Simulation summary

Pd₅CuBi₂ (Pmma) by r2SCAN -> density 12.32 g/cm³, energy above competing phases 49 meV/atom, cohesive energy 3.80 eV/atom, states at Fermi level 0.47 per eV per atom
orthorhombic perovskite lanthanum gallate by PBE -> density 6.97 g/cm³, energy above competing phases 33 meV/atom, cohesive energy 5.89 eV/atom [measured: density = 7.208 g/cm³ (perovskite, from unit-cell volume)]
CuSi2O5 (Cmc21) by r²SCAN+rVV10 -> energy above competing phases 62 meV/atom
KCuO (Cmcm) by HSE06 -> theoretical least direct gap 2.56 eV, density 2.98 g/cm³, energy above competing phases 17 meV/atom [measured: KCuO (KAgO type, I-4m2): density = 3.32 g/cm³ (X-ray density)]
AgZnSi₃As₅ (P1) by r2SCAN -> net moment 0.0 μB per atom
SmMnB₂ (Pnma) by r2SCAN -> bulk modulus 116 GPa
Ge2As2Te5 (P-3m1) by r²SCAN+rVV10 -> density 6.31 g/cm³, energy above competing phases 30 meV/atom, cohesive energy 2.98 eV/atom [measured: density = 6.3 g/cm³ (trigonal, X-ray density)]
SrLaFe2O6 (P321) by r²SCAN+U -> energy to give off O2 1.44 eV per molecule, mass that the first step gives off as O2 1.8 %
BaLu2S4 (Pnma) by HSE06 -> volume 25 Å³ per atom [measured: volume = 24.44 Å³/atom (293 K, diffraction)]
KTlCl₂ (Fd3̄m) by r²SCAN+rVV10 -> energy of formation -1.7 eV per atom
Ar4CsKTe (R3m) by r2SCAN -> volume 50 Å³ per atom
ZrNiGe half-Heusler by PBE -> volume 17 Å³ per atom